Calculated properties

1. AlGa3N4 (space group P3m1): DFT (PBE) cell volume per atom 11.5 Å3/atom
2. PdPtSi2 (space group Pmn21): DFT (PBE) cell volume per atom 15.2 Å3/atom
3. CoNiPtSi6 (space group Imm2): DFT (PBE) cell volume per atom 14.1 Å3/atom
4. GaAlSb2 (space group P-4m2): PET-MAD-S 1.6 (machine-learned potential) cell volume per atom 29.2 Å3/atom
5. BiAl4W4Sb3 (space group Imm2): DFT (PBE) cell volume per atom 17.8 Å3/atom
6. zincblende SiGe: revPBE cell volume per atom 22.9 Å3/atom
7. Al3Ga3Co2Pt2 (space group Pm): DFT-LDA cell volume per atom 14.2 Å3/atom
8. LaB3C3 (space group R3m): DFT (PBEsol) cell volume per atom 9.8 Å3/atom
9. Al2GaInN4 (space group I-4): DFT (PBEsol) cell volume per atom 11.8 Å3/atom
10. germanium carbide (space group P63/mmc): DFT-LDA cell volume per atom 15.3 Å3/atom
11. BeSiP2 (space group R3m): DFT (PBEsol) cell volume per atom 16.5 Å3/atom
12. CoCu (space group P2/m): DFT (PBEsol) cell volume per atom 10.9 Å3/atom
13. NiAs-type CuSn: DFT (PBEsol) cell volume per atom 18.3 Å3/atom [experiment: volume 19.33 Å³/atom (diffraction)]
14. 2H-SiC (space group P63mc): SevenNet-l3i5 (machine-learned potential) cell volume per atom 10.5 Å3/atom [experiment: volume 10.34 Å³/atom (diffraction)]
15. PdPtSe4 (space group P21/c): DFT (PBEsol) cell volume per atom 21.9 Å3/atom
16. EuBa3O4 (space group Pm-3m): DFT (PBE) cell volume per atom 20.5 Å3/atom